First-principles data

## rubidium tetrafluoroborate (P213), spin-restricted
r2SCAN results
volume per atom: 17 Å3/atom
measured: RbBF4 (Pnma): volume 15.61 Å³/atom (diffraction)

## Li2TbTl (Fm-3m), temperature: 300
PBEsol results
zero-doping thermoelectric power at 300 K common to the two scattering models: 0 μV/K

## LaIrS6 (R-3)
PBEsol results
net magnetic moment μ: 0.0 μB per atom

## TiVB4 (P6/mmm)
r2SCAN results
lowest principal value of ρe-ph at 300 K from the r2SCAN functional: 7.61 μΩ·cm
resistivity ratio of the least conductive to the most conductive direction at the r2SCAN level: 1.18
Ziman resistivity ρe-ph at T = 77 K (r²SCAN): 0.31 μΩ·cm
temperature coefficient of resistivity (TCR) due to electron-phonon scattering at 300 K: 0.505 % per K
Drude relaxation time at 300 K (r2SCAN): 18.9 fs
ħω_p (r²SCAN): 5.68 eV

## Mg5HgGa3Al (P4mm)
r2SCAN results
net magnetic moment μ: 0.0 μB per atom

## β-BaZn2As2
r2SCAN results
width of the hyperbolic energy window: 0.00 eV
metric chroma (C*): 5
L* value: 70
a*: -1
CIELAB b*: -5
flat-surface absorptance averaged over the solar spectrum: 63 %

## HoPd2Si2 (I4/mmm)
r2SCAN results
orientationally averaged coefficient of linear thermal expansion αL at 300 K from fully quasiharmonic r²SCAN calculations: 12.2 ppm/K
r²SCAN fraction of the positive part of CTE(300 K) compensated by modes with γi < 0: 0.0 %

## β-mercury sulfide
HSE06 results
calculated band gap: 0.4 eV
measured: HgS (F-43m): optical gap 0.54 eV (film, absorption edge from transmission and reflection)

## LuCuGe (P63mc)
PBEsol results
mean linear thermal expansion coefficient at 300 K (full QHA, PBEsol): 14.5 ppm/K
degree of compensation of positive thermal expansion by NTE modes at T = 300 K, calculated with PBEsol: 0.0 %

## CaMg (Pm-3m)
LDA results
D_calc: 1.86 g/cm3
electronic DOS g(EF): 0.86 per eV per atom

## Bi2S3 (P63mc)
HSE06 results
calculated minimum vertical gap between the valence and conduction bands: 1.36 eV
measured: Bi2S3 (Pnma): smallest direct gap 1.7 eV (electrodeposited film)

## CaAlSi (P63/mmc)
r2SCAN results
ΔHf: -0.4 eV atom⁻¹